{"formula": "Pb4SSe2Te", "sg": "C2/m", "case": "+1.5% biaxial strain in the (001) plane", "xc": "DFT (PBEsol)", "energy relative to the unstrained structure [meV/atom]": 3.732, "average in-plane stress (tensile positive) [GPa]": 1.383}
{"formula": "rhodium germanide (Rh7Ge)", "sg": "#25", "xc": "MS1", "electronic density of states near the Fermi level (within about 0.2 eV) [states/eV per atom]": 1.126}
{"formula": "zinc antimonide (Zn3Sb2)", "sg": "#164", "experiment": "Zn3Sb2 (phase not stated): formation enthalpy -30.5 kJ/mol (298 K)", "xc": "OFR2", "remark": "doubtful: it includes the strain energy of another functional's geometry", "E_form [eV per atom]": 0.0}
{"formula": "LaIrRhPt3 intermetallic", "sg": "#74", "xc": "r2SCAN meta-GGA", "cell volume per atom [A^3/atom]": 18}
{"formula": "chalcopyrite BCuS2", "case": "+1.6% biaxial strain in the (100) plane, other dimensions held", "experiment": "unstrained BCuS2 (I-42d): band gap 3.61 eV (powder, UV-Vis diffuse reflectance)", "xc": "mTASK", "computed energy gap [eV]": 2.5}
{"formula": "MnRu3Al2", "sg": "P4/mmm", "xc": "DFT (PBEsol)", "remark": "not the ground state", "C13 [GPa]": 167.2, "C33 [GPa]": 357.1, "C44 [GPa]": 149.0, "maximum atom-resolved spin moment [μ_B]": 2.461, "μ_orb of the most magnetic element [μ_B]": 0.026, "Poisson's ratio (Voigt–Reuss–Hill average)": 0.272}
{"formula": "C2Nb3P2Ti", "sg": "#156", "xc": "r2SCAN meta-GGA", "E_form [eV per atom]": -1.0}
{"formula": "CF5NS2", "sg": "#2", "xc": "HSE06+D3", "computed energy gap [eV]": 4.8}
{"formula": "Mg3HfTi2Ag6 intermetallic", "sg": "#65", "xc": "HSE06 hybrid DFT", "electronic density of states near the Fermi level (within about 0.4 eV) [states/eV per atom]": 0.435, "spin polarization near the Fermi level [%]": 10.46, "maximum atom-resolved spin moment [μ_B]": 1.190}
{"formula": "NiSi2", "sg": "Fm-3m", "case": "+0.75% biaxial strain in the (001) plane", "xc": "SevenNet-l3i5 (machine-learned potential)", "min. optical phonon freq. at Γ (imag. as negative) [cm-1]": 260.6}
{"formula": "NbCrIr6", "sg": "P4/mmm", "xc": "EV93", "computed energy gap [eV]": 0.0}
{"formula": "barium strontium cadmium telluride (BaSr2CdTe4)", "sg": "#10", "xc": "r2SCAN meta-GGA", "isotropic aggregate V_S [km/s]": 1.491, "Debye temperature from elastic constants [K]": 149.3}